Computed values

1. monoclinic Ge2SSe in P21/m: r²SCAN hole effective mass m_h* harmonically averaged over directions 0.453 m₀
2. In3PAs2 in P3m1, (11-20) surface, 4.3 Å film: PET-OMat-S (machine-learned potential) surface formation energy 0.4 J/m^2
3. 2H-silver aluminium oxide, nitrogen substitutional on oxygen (N(O)), 1 in 16: GGA-PBEsol substitution energy 4.9 eV
4. monoclinic hafnium titanate (HfTiO4) in C2/m, (001) slab, 19.4 Å film: r²SCAN ionization potential (IP) 7.0 eV
5. chalcostibite copper antimony disulphide in Pnma: r²SCAN formation energy -0.3 eV/atom [expt.: formation enthalpy = -126.9 kJ/mol (powder, 298 K, EMF with a Cu+ solid electrolyte)]
6. rhombohedral indium(II) telluride (InTe) in R3m, two-dimensional crystal, 2 layers: PBE+D3(BJ) nearest-neighbor distance averaged over all atoms 2.825 Å, geometric thickness (center to center of the outermost atoms) 14.31 Å, average spacing between neighboring layers 8.710 Å
7. monoclinic Co2GeSi in P21, neutral missing silicon atom (v(Si)) (next to 7 Co, 5 Ge and 1 Si), 32-atom cell, from the pure elements: GGA-PBE (remark: doubtful: it includes the strain energy of another functional's geometry) defect formation energy 2.1 eV
8. cuprite (red copper oxide), (111) slab, 9.8 Å film: GGA-PBEsol nearest-neighbor distance averaged over all atoms 1.825 Å, film thickness (nucleus to nucleus) 8.621 Å, smallest interatomic separation 1.802 Å